Calculated properties

PET-OMat-S (machine-learned potential) predicts that monoclinic cuprous chromite [C2/m, monoclinic] (remark: doubtful) has a volume of 11 Å³/atom. In experiments on CuCrO2 (R-3m), the volume is 10.91 Å³/atom (diffraction).
GGA-PBE predicts that baddeleyite-type NbNO (uniaxial [001] strain of +1.5%) has a volume of 11 Å³/atom. In the lab, unstrained NbNO (P21/c) shows a volume of 10.65 Å³/atom (diffraction).
SevenNet-l3i5+D3(BJ) (machine-learned potential) predicts that orthorhombic tridymite (silica) [C2221, orthorhombic] (uniaxial [100] strain of +1.6%) has a volume of 15 Å³/atom. Experimentally, unstrained SiO2 (C2221) has a volume of 15.08 Å³/atom (diffraction).
GGA-PBEsol gives In3Ga2Al3P8 [Cm] (-0.75% biaxial strain in the (001) plane) a volume of 22 Å³/atom.
GFN1-xTB (tight binding) predicts that hexagonal boron arsenide [P63/mmc, hexagonal] has a volume of 17 Å³/atom. Measurements on BAs (F-43m) find a volume of 13.63 Å³/atom (diffraction).
rev-vdW-DF2 predicts that trigonal ScGe2SbTe5 [P3m1, trigonal] (-2% biaxial strain parallel to (0001)) has a volume of 28 Å³/atom.
PET-OMat-S (machine-learned potential) gives cubic Li2CdSn [Fm-3m, cubic] a volume of 19 Å³/atom.
optB88-vdW predicts that cubic ordered Mo0.25W0.75 [Fm-3m, cubic] (+1% biaxial strain parallel to (001)) has a volume of 16 Å³/atom.
r2SCAN meta-GGA predicts that hexagonal W6MoN7 [P-6m2, hexagonal] (+1% biaxial strain parallel to (11-20)) has a volume of 10 Å³/atom.
GGA-PBEsol predicts that rhombohedral ordered RuGe0.75Si0.25 [R3, rhombohedral] (-2% biaxial strain parallel to (0001)) has a volume of 13 Å³/atom.
revPBE gives hexagonal molybdenum dinitride [P63/mmc, hexagonal] a volume of 10 Å³/atom.
optB88-vdW gives monoclinic ZrSi3O8 [C2, monoclinic] a volume of 16 Å³/atom.
GGA-PBE gives trigonal cesium hexafluoroplatinate(IV) [P-3m1, trigonal] a volume of 20 Å³/atom.
GGA-PBEsol gives orthorhombic CuIrAl [Pmmm, orthorhombic] a volume of 16 Å³/atom.
GGA-PBEsol gives GeTi3O8 [P312] a volume of 23 Å³/atom.
MACE-MPA-0 (machine-learned potential) gives SnPbGe2 [Pmm2] a volume of 25 Å³/atom.
MACE-MPA-0+D3(BJ) (machine-learned potential) gives tetragonal ordered Sn0.5Si0.5O2 [I41md, tetragonal] a volume of 10 Å³/atom.
CHGNet 0.3.0 (machine-learned potential) gives rhombohedral FeScO3 [R32, rhombohedral] (P = 4 GPa) a volume of 11 Å³/atom.
DFT-LDA gives monoclinic ordered In0.5Ga0.5P0.5As0.5 [Pm, monoclinic] (+3% biaxial strain parallel to (100)) a volume of 25 Å³/atom.
GGA-PBE gives Ti2S3Te [R-3m] a volume of 22 Å³/atom.
PBE+D3(BJ) predicts that trigonal ordered Ta0.5Nb0.5S1.5Se0.5 [P3m1, trigonal] (+1.6% biaxial strain parallel to (0001)) has a volume of 20 Å³/atom.
MACE-MPA-0 (machine-learned potential) gives trigonal Ag2PbHfO4 [P-3m1, trigonal] a volume of 16 Å³/atom.
GGA-PBE predicts that rock-salt GaN [Fm-3m] has a volume of 10 Å³/atom. As measured, GaN (P63mc) has a volume of 11.52 Å³/atom (diffraction).
GGA-PBEsol gives Al [Fm-3m] a volume of 16 Å³/atom. Experiment gives it a volume of 16.41 Å³/atom (diffraction).
GGA-PBEsol predicts that orthorhombic bismuth phosphate [Cmcm, orthorhombic] (+1.5% biaxial strain parallel to (010)) has a volume of 14 Å³/atom. Measurements on unstrained BiPO4 (P21/m) find a volume of 13.44 Å³/atom (diffraction).
PET-OMat-S (machine-learned potential) gives orthorhombic TiHf2VO8 [Pmmm, orthorhombic] a volume of 12 Å³/atom.
SevenNet-l3i5 (machine-learned potential) gives orthorhombic ordered Ga0.75Al0.25P [Amm2, orthorhombic] a volume of 21 Å³/atom.
GGA-PBE gives trigonal HfSiC2 [P3m1, trigonal] (-1% biaxial strain parallel to (11-20)) a volume of 13 Å³/atom.
rev-vdW-DF2 predicts that orthorhombic molybdenum trioxide [Cmcm, orthorhombic] has a volume of 13 Å³/atom. In experiments on MoO3 (Pnma), the volume is 12.68 Å³/atom (293 K, diffraction).
GGA-PBEsol predicts that low kalsilite (KAlSiO4) (-2% biaxial strain parallel to (11-20)) has a volume of 14 Å³/atom. When unstrained KAlSiO4 (P63) is measured, the volume is 14.35 Å³/atom (diffraction).
GGA-PBE gives TaNb3As2N2 [Cm] a volume of 14 Å³/atom.
GGA-PBE predicts that orthorhombic PtIrGeSi [Pmn21, orthorhombic] has a volume of 16 Å³/atom.